{"formula": "NaYAs2O7", "sg": "C2", "xc": "r2SCAN", "theoretical energy gap [eV]": 4.56}
{"formula": "NbTiSe4", "sg": "P2/m, #10", "case": "-1% biaxial strain in the (001) plane", "xc": "GFN1-xTB (tight binding)", "remark": "doubtful: it relaxed to a cell whose proportions differ from the given one's by over 8%", "lowest zone-center optical phonon frequency (negative if imaginary) [cm-1]": 70.23}
{"formula": "Mg2STe", "sg": "P3m1, #156", "xc": "BEEF-vdW", "average volume per atom [Å^3/atom]": 28.6}
{"formula": "ilmenite-type SnMnO3", "xc": "HSE06", "remark": "not the ground state; without LO-TO splitting", "highest optical phonon frequency at Γ [cm-1]": 631}
{"formula": "Zn2CdMg", "sg": "Cmmm, #65", "xc": "BEEF-vdW", "average volume per atom [Å^3/atom]": 19.4}
{"formula": "Ga2CuLiO4", "sg": "P-6m2, #187", "xc": "RPA@r2SCAN", "formation energy [eV atom⁻¹]": -1.80}
{"formula": "L21 AlCo2Ti", "case": "+2% uniaxial strain along [110], other dimensions held", "xc": "r2SCAN", "lowest zone-center optical phonon frequency (negative if imaginary) [cm-1]": 222.3}
{"formula": "CO2", "sg": "Pnma", "case": "at 1 GPa", "xc": "PET-OMAD-S+D3(BJ) (machine-learned potential)", "average volume per atom [Å^3/atom]": 13.3, "experiment": "CO2 (Pa-3) at ambient pressure: volume = 14.82 Å³/atom (150 K, diffraction)"}
{"formula": "Ca2SrO3", "sg": "P-3m1, #164", "xc": "PBEsol", "low-frequency dielectric constant": 16.9}
{"formula": "wurtzite CdSe", "sg": "P6_3mc, #186", "case": "+2% uniaxial strain along [1-100], other dimensions held", "xc": "evGW@r2SCAN", "theoretical energy gap [eV]": 1.57, "experiment": "unstrained CdSe (P63mc): band gap = 1.74 eV (300 K)"}
{"formula": "HgZn2CdSTe3", "sg": "Amm2, #38", "xc": "HISS", "orientationally averaged effective hole mass (harmonic average) [m0]": 0.226, "mixing energy relative to CdHg3STe3 and CdZn3STe3 in the Amm2 structure [meV atom⁻¹]": 8.481}
{"formula": "Mn2Pb2S3Te", "sg": "Pm, #6", "xc": "LDA", "remark": "not the ground state; doubtful", "CBM effective mass [m0]": 3.21}
{"formula": "TiNBr", "sg": "R-3m, #166", "case": "on the lattice of ZrNBr", "xc": "r2SCAN+D3(BJ)", "remark": "without LO-TO splitting", "highest optical phonon frequency at Γ [cm-1]": 745}
{"formula": "CuNaS", "sg": "P6_3/mmc, #194", "xc": "PET-OMAD-S (machine-learned potential)", "formation energy [eV atom⁻¹]": -0.68}
{"formula": "PbSn2Si", "sg": "I-42d, #122", "case": "-2% uniaxial strain along [110]", "xc": "r2SCAN", "average transverse strain [%]": 0.498}
{"formula": "rock-salt PbSe", "sg": "Fm-3m", "case": "+1.8% shear strain between [001] and [110]", "xc": "PBEsol", "remark": "without LO-TO splitting", "highest optical phonon frequency at Γ [cm-1]": 57, "experiment": "unstrained PbSe (NaCl type, Fm-3m): zone-centre TO phonon = 44 cm⁻¹ (77 K)"}